DFT results

* RbCl₂F [P4/mmm]: HSE06 hybrid DFT calculated smallest direct gap 4.221 eV
* Ta₄Pb₄SeS₇ [Cm]: DFT (PBEsol) enthalpy of formation -0.92 eV atom⁻¹
* Sc₂AuGa₃ [P3m1], (112̄0) surface plane, 6.5 Å film: r2SCAN meta-GGA mean nearest-neighbour distance 2.683 Å, distance between the top and bottom atomic planes of the slab 4.857 Å, shortest interatomic contact 2.538 Å
* RhAsS [Pmn2₁]: PBEsol+DMFT largest local d moment surviving at long times in the paramagnet 0.017 μ_B, maximum short-time (τ = 0) d-shell moment 1.178 μ_B
* Au₅In₂ [C2/c], (001) surface plane, 15.0 Å film: HSE06 hybrid DFT (remark: doubtful: it includes the strain energy of another functional's geometry) E_surf 0.87 J/m2
* Mg2Rh [Cmcm], (010) surface, 13.6 Å film: HSE06 hybrid DFT density of electronic states g(E) within roughly 0.2 eV on either side of the Fermi level 0.237 states/eV per atom
* Mo₂STe₃ [P6̄m2], niobium at the molybdenum position (Nb_Mo) (site 1 of 3), 1 in 12: r²SCAN+rVV10 substitution energy E_sub -1.60 eV
* Hf₄PdGa [P4/mcc], platinum at the palladium position (Pt_Pd), 1 in 4: HSE06 hybrid DFT substitution energy E_sub -0.97 eV
* La₂Ir₄CuP₃ [P4̄m2], lutetium at the lanthanum position (Lu_La), 1 in 6: r2SCAN meta-GGA substitution energy E_sub 0.35 eV
* BaSrPbF₆ [Imm2]: r2SCAN meta-GGA reciprocal of the direction-averaged inverse hole effective mass 3.122 mₑ, polycrystalline shear modulus in the Voigt-Reuss-Hill approximation 27.18 GPa, polycrystalline Young's modulus (Hill) 72.30 GPa, ΔH_mix relative to Ba₂PbF₆ (Immm) and Sr₂PbF₆ (Immm) 5.597 meV atom⁻¹, VRH Poisson's ratio 0.330, v_L (polycrystal) 4.340 km/s
* La₃In₂ [Immm]: DFT (PBEsol) volume per atom 30.5 Å^3/atom
* orthorhombic CaMoO₃, indium at the molybdenum position (In_Mo), 1 in 8: r2SCAN meta-GGA density of electronic states g(E) within roughly 0.4 eV on either side of the Fermi level 0.440 states/eV per atom
* Sc₃AlO₆ [Cmc2₁]: DFT (PBEsol) polycrystalline shear modulus in the Voigt-Reuss-Hill approximation 75.03 GPa, polycrystalline Young's modulus (Hill) 196.7 GPa, VRH Poisson's ratio 0.311
* Ga2AlP3 [Cc], (010) surface, 11.6 Å film: HSE06 hybrid DFT mean nearest-neighbour distance 2.344 Å, distance between the top and bottom atomic planes of the slab 10.07 Å, shortest interatomic contact 2.320 Å
* Ba₂FeWO₆ double perovskite [Fm3̄m]: r2SCAN meta-GGA density of electronic states g(E) within roughly 0.4 eV on either side of the Fermi level 0.257 states/eV per atom, spin polarization near E_F -99.83 %, maximum atom-resolved spin moment 3.809 μ_B; vs measured: Ba2FeWO6 (I4/m): ordered moment = 3.49 μB (for Fe, 10 K, neutron powder diffraction)
* V₄Cr₅ [I4/mmm], (110) surface plane, 12.2 Å film: HSE06 hybrid DFT (remark: doubtful: it includes the strain energy of another functional's geometry) E_surf 3.18 J/m2
* HfTiAl4 [F-43m], neutral Ti vacancy, 48-atom cell, from the pure elements: OFR2 (remark: doubtful: it includes the strain energy of another functional's geometry) defect formation enthalpy ΔH_f 2.70 eV
* Zr₂InN [P2₁/m], phosphorus at the nitrogen position (P_N), 1 in 8: HISS density of electronic states g(E) within roughly 0.4 eV on either side of the Fermi level 0.417 states/eV per atom
* Mg₃HgSe₄ [P4̄3m], sulfur at the selenium position (S_Se), 1 in 16: MACE-MPA-0 (machine-learned potential) substitution energy E_sub -0.17 eV
* Zn₅SSe₃Te [R3m], chlorine at the sulfur position (Cl_S), 1 in 4: DFT (PBEsol) calculated maximum bandgap in the neighbourhood of the Fermi energy 0.316 eV, calculated electronic gap between occupied and empty levels 0.000 eV
* CaZnO₂ [P3₁21]: HISS calculated smallest direct gap 4.862 eV
* RuNi3Pt2 [Amm2]: r2SCAN meta-GGA net spin moment 0.71 μ_B/atom
* La₅Sn₂O₁₂ [C2/m], thallium at the tin position (Tl_Sn), 1 in 4: r²SCAN+SOC (remark: doubtful: it includes the strain energy of another functional's geometry) substitution energy E_sub 5.32 eV
* Sc₃GaAl₄N₈ [Cm]: HSE06 hybrid DFT a-axis lattice constant 21.07 Å, b-axis length 3.266 Å, unit-cell edge length c 5.724 Å